DFT results

Compound  Symmetry  System  Functional  Remark  Volume [Å³ per atom]  experiment
rhombohedral lanthanum ruthenium iron oxide (LaRu2FeO6)  #146  -2.4% equibiaxial strain in (0001)  GGA-PBEsol  doubtful  11.2  -
Ta6FeSb2  P-62m  -  r²SCAN  -  17.9  -
monoclinic lead titanium oxide (PbTi4O9)  #5  -  GGA-PBEsol  -  13.5  -
tetragonal Mn4PtPd2Ni3 intermetallic  #99  -  HSE  doubtful: it relaxed to a cell whose proportions differ from the given one's by over 8%  14.1  -
monoclinic barium platinum silicide (Ba2Pt6Si)  #12  -  r²SCAN  -  19.8  -
CaInAlSe4  I-4  -  r²SCAN  -  29.3  -
cubic WCu3 intermetallic  #225  -  r²SCAN  -  12.6  -
monoclinic titanium platinum sulfide (Ti2PtS6)  #12  under 6 GPa pressure  r²SCAN+rVV10  -  17.7  -
tetragonal Ni6SiGe  #123  -2% uniaxial strain parallel to [100]  PET-OMat-S (machine-learned potential)  -  11.0  -
cubic HfPtNi4 intermetallic  #216  -  GGA-PBEsol  -  12.3  -
tetragonal mercury zinc sulfide (Hg3Zn2S5)  #119  +1% uniaxial strain parallel to [001]  PET-OMat-S (machine-learned potential)  -  24.1  -
TlLi2BiCl6  R-3  -  SevenNet-0 (machine-learned potential)  -  29.8  -
rhombohedral magnesium zinc oxide (Mg4Zn3O7)  #160  -  CHGNet 0.3.0 (machine-learned potential)  -  9.9  -
tetragonal vanadium nickel germanide (VNi7Ge2)  #139  under 6 GPa pressure  GGA-PBEsol  -  11.8  -
monoclinic magnesium cadmium zinc telluride (Mg2CdZnTe4)  #5  -  GGA-PBEsol  -  32.2  -
Cu2Te3  R-3m  -  r²SCAN+D3(BJ)  -  21.9  -
cubic V3Au intermetallic  #221  -  PET-OMAD-S (machine-learned potential)  -  13.9  volume 15.57 Å³/atom (diffraction)
monoclinic GeCu2O4  #15  -  MACE-MPA-0 (machine-learned potential)  doubtful: it relaxed to a cell whose proportions differ from the given one's by over 8%  12.2  -
tetragonal UPd2Pb2 intermetallic  #139  -  GGA-PBEsol  -  22.7  -
In5AlP3Sb3  Amm2  -  GGA-PBEsol  -  23.5  -
orthorhombic Mg5Ag6Ga intermetallic  #71  -  GGA-PBEsol  -  17.4  -
tetragonal SmAsSe  #129  -3.6% equibiaxial strain in (001)  SevenNet-0 (machine-learned potential)  -  22.8  -
trigonal Ti3MoAl2 intermetallic  #164  +1.5% uniaxial strain parallel to [0001]  MS-B86bl  -  16.2  -
trigonal Fe2Co3Ga intermetallic  #164  +1% equibiaxial strain in (0001)  GGA-PBEsol  -  11.3  -